Compound & Space group & Case & Functional & Remark & Result & measured \\
\hline
Pt5Cu6Zn (001) surface & #71 & 11.4 Å thick film & DFT (PBEsol) & - & work function φ 5.3 eV & - \\
KMgSbCl6 & #149 & - & WC & - & heat of formation -1.5 eV per atom & - \\
Hf2PtGe2 & C2/m & (010) surface, 8.1 Å film & r2SCAN+SOC & - & density of states N(E) averaged over approximately EF ± 0.2 eV 0.633 states/eV per atom & - \\
MoSn2 & #140 & neutral interstitial hydrogen atom, 24-atom supercell, Mo-rich conditions & HSE06 hybrid DFT & doubtful: it includes the strain energy of another functional's geometry & formation enthalpy 0.5 eV & - \\
Ca4MgTe5 & #166 & - & DFT (PBEsol) & - & average volume per atom 30 Å³/atom & - \\
Ba4Ga3Ge & #25 & neutral germanium-on-gallium antisite (site 2 of 3), 32-site supercell, all Δμ = 0 relative to the elemental phases & SevenNet-0 (machine-learned potential) & - & formation enthalpy -0.2 eV & - \\
CdZnSeTe & #24 & bismuth dopant on a selenium site (site 2 of 2), 1 of 8 replaced & HSE06 hybrid DFT & doubtful & total magnetic moment per cell 0.000 Bohr magnetons; maximum spin magnetic moment on a single atom 0.000 Bohr magnetons & - \\
Nb3In & Pm-3n & V substituting for In, 1 in 8 & HISS & - & density of states N(E) averaged over approximately EF ± 0.4 eV 0.857 states/eV per atom & - \\
Ti8In2C3N3 & P-3m1 & - & PET-OMAD-S (machine-learned potential) & - & elastic constant C44 111.2 GPa; Hill-averaged Poisson ratio 0.235 & - \\
HfMoSi (10-10) surface & #189 & 6.1 Å thick film & r2SCAN+SOC & doubtful: it includes the strain energy of another functional's geometry & surface energy 2.5 J/m2 & - \\
double perovskite strontium aluminum tantalate & - & indium dopant on a strontium site, 12.5% In doping & r2SCAN meta-GGA & - & total magnetic moment per cell 1 Bohr magnetons; maximum spin magnetic moment on a single atom 0.474 Bohr magnetons & - \\
Bi5SbS3Te6 & Cm & sheet, 2 layers & r2SCAN+D3(BJ) & - & harmonic mean of the directional hole effective masses 0.832 m0 & - \\
MgHgZn2Se4 & I-4 & - & HSE06 hybrid DFT & - & elastic constant C44 30.58 GPa; Hill-averaged Poisson ratio 0.325; polycrystalline longitudinal sound velocity 3.928 km/s; shear sound speed (polycrystalline) 1.999 km/s; θD^el 227.0 K & - \\
Cd2ZnSe3 (11-20) surface & #156 & 4.2 Å thick film & r2SCAN meta-GGA & - & surface energy 0.3 J/m2 & - \\
Ba2Ca2PBiO & #107 & neutral calcium self-interstitial, 35-atom simulation cell & HSE06 hybrid DFT & doubtful: the moment doesn't fit the electron count, so bands are partly filled on this k-mesh & theoretical widest DOS gap near the Fermi level EF 0.703 eV; theoretical ε(lowest unoccupied) − ε(highest occupied) 0.000 eV; total magnetic moment per cell 1.5 Bohr magnetons; maximum spin magnetic moment on a single atom 0.115 Bohr magnetons & - \\
LuBiO4 (001) surface & #13 & 5.4 Å thick film & HISS & - & theoretical band gap Eg 3.5 eV & - \\
V3Ni & #223 & indium dopant on a nickel site, 1 of 8 replaced & HSE06 hybrid DFT & - & energy of substitution 1.8 eV & - \\
RbNbAsO5Cl & #129 & - & HSE03 & - & theoretical band gap Eg 4.6 eV & - \\
LaRhPdIn2 & #129 & - & vdW-DF3-opt1 & - & density of states N(E) averaged over approximately EF ± 0.2 eV 0.674 states/eV per atom & - \\
ScAlN2 & #10 & neutral nitrogen monovacancy (site 3 of 4), 24-atom simulation cell & HSE06 hybrid DFT & - & theoretical widest DOS gap near the Fermi level EF 0.809 eV; theoretical ε(lowest unoccupied) − ε(highest occupied) 0.000 eV & - \\
FePdP (100) surface & #129 & 7.2 Å thick film & DFT-LDA & doubtful & work function φ 5.2 eV & - \\
Cr2Co & I4/mmm & neutral Cr-on-Co antisite, 27-atom cell & rSCAN & - & density of states N(E) averaged over approximately EF ± 0.4 eV 0.928 states/eV per atom & - \\
BaZnBiSb & I4/mmm & - & SG4 & doubtful: it includes the strain energy of another functional's geometry & heat of formation -0.6 eV per atom & - \\
TeO3 (tellurium trioxide) & #182 & neutral tellurium monovacancy, 48-atom simulation cell & HSE06 hybrid DFT & - & theoretical widest DOS gap near the Fermi level EF 1.952 eV; theoretical ε(lowest unoccupied) − ε(highest occupied) 1.952 eV; total magnetic moment per cell 6 Bohr magnetons; maximum spin magnetic moment on a single atom 0.835 Bohr magnetons & undoped TeO3 (R-3c): optical gap = 3.1 eV (at an unstated temperature, by diffuse reflectance) \\
BeZnS2 (100) surface & #33 & 12.4 Å thick film & HISS & - & theoretical band gap Eg 4.8 eV & - \\
MgAgCl3 & #162 & - & DFT (PBEsol) & doubtful & harmonic mean of the directional hole effective masses 1.636 m0 & - \\
Fr2TeCl6 & #225 & - & DFT (PBEsol) & - & heat of formation -1.4 eV per atom & - \\
KTlAu2Te2 & #164 & - & MS0 & doubtful: it includes the strain energy of another functional's geometry & heat of formation -0.5 eV per atom & - \\
InAlBP3 (100) surface & #31 & 11.1 Å thick film & HISS & doubtful: it includes the strain energy of another functional's geometry & surface energy 0.7 J/m2 & - \\
TiMnO4 (001) surface & #13 & 4.9 Å thick film & HSE06 hybrid DFT & not the ground state & ionization potential 8.0 eV & - \\
MnGaSn (001) surface & #139 & 12.2 Å thick film & HSE06 hybrid DFT & doubtful: it includes the strain energy of another functional's geometry & surface energy 0.4 J/m2 & - \\
V2O5 (vanadium pentoxide) & #14 & - & rVV10 & - & cell parameter a 5.127 angstrom; length of lattice vector b 5.472 angstrom; c 8.022 angstrom; interaxial angle β in the conventional cell 114.6 deg & - \\